Calculated properties

GW (G0W0 from HSE06) gives alpha-SnS (space group #62) (+2% biaxial strain parallel to (100)) (remark: doubtful: the result may owe much to the strain of another method's geometry) a theoretical VBM–CBM gap of 1.74 eV. In experiments on unstrained SnS (Pnma), the band gap is 1.01 eV (powder, diffuse reflectance spectroscopy).
PBEsol predicts that K2NaH3F6 (space group C2/m) has an isotropic aggregate V_S of 1.845 km/s and a θ_D from elastic constants of 250.8 K.
PBEsol predicts that Li2NaZnF6 (space group #225) (remark: doubtful: the average over energy may be far from the value at the Fermi level itself, and can even change the other way) has an electronic density of states near the Fermi level (within about 0.2 eV) of 0.823 states/eV per atom.
MACE-MPA-0 (machine-learned potential) gives Al (space group #191) a volume per atom of 16.9 Å³ per atom. In the lab, Al (Fm-3m) shows a volume of 16.41 Å³/atom (diffraction).
r2SCAN+SOC gives AgRb2GaF6 (space group #164) a volume per atom of 18.8 Å³ per atom.
r²SCAN predicts that Na3BiS4 (space group #121) has a lowest optical phonon frequency at Γ (imaginary shown as negative) of 63.24 1/cm.
RPA@r2SCAN predicts that VCu (space group #123) has an E_form of 0.15 eV atom⁻¹.
HSE06 gives Sr2TlInBr2Cl4 (space group #1) a theoretical VBM–CBM gap of 4.39 eV.
HLE17 predicts that LaTaN2O (space group #26) has a theoretical VBM–CBM gap of 1.36 eV. Experimentally, LaTaN2O (phase not stated) has an optical gap of 2.0 eV (powder, diffuse reflectance onset).
PBEsol predicts that HfNbGe2 (space group #166) has a volume per atom of 18.4 Å³ per atom.
r²SCAN predicts that Li2GaVO4 (space group #82) (remark: doubtful) has a directionally averaged hole effective mass (harmonic mean) of 7.733 mₑ.
PET-MAD-S 1.6 (machine-learned potential) predicts that MgCdSi2P4 (space group #82) (-1.2% biaxial strain parallel to (001)) (remark: without LO-TO splitting) has a maximum zone-center phonon frequency (no LO-TO splitting) of 474 1/cm.